Computed values

formula  symmetry  system  experiment  theory  remark  result
grattarolaite (Fe3PO7)  -  -  ordered moment 4.3 μB (rhombohedral, non-centrosymmetric, powder, for Fe)  PBEsol+U  not the ground state  largest single-site spin moment (m_max) 4.240 μB
stishovite (SiO2)  -  at 1.5 GPa  SiO2 (P42/mnm) at ambient pressure: optical gap 8.75 eV (single crystal, 290 K, optical absorption threshold)  HSE06@PBE  -  calculated E_g 7.24 eV
ScVCu2  P4/mmm  -  -  SevenNet-l3i5 (machine-learned potential)  -  cell volume per atom 15.4 Å³ per atom
cubic BaTiO3  -  +1.5% equibiaxial strain in (001)  unstrained BaTiO3 (Pm-3m): band gap 3.41 eV (thermal gap from high-temperature equilibrium conductivity (above 600 C), conductivity minimum vs PO2)  r2SCAN meta-GGA  -  calculated E_g 2.04 eV
Pb2ZrTiO6  Pmm2  +1.2% equibiaxial strain in (010)  -  DFT-LDA  -  calculated minimum direct energy gap 2.189 eV
Mn  Im-3m  -  Mn (I-43m): volume 12.21 Å³/atom (298 K, diffraction)  GGA-PBEsol  not the ground state  cell volume per atom 10.4 Å³ per atom
AsI3  -  atomically thin sheet, under an in-plane biaxial strain of +0.5%  -  HSE06@PBE  -  calculated minimum direct energy gap 2.951 eV
NaReS4  I4_1/amd  -  -  SCAN  -  cell volume per atom 27.6 Å³ per atom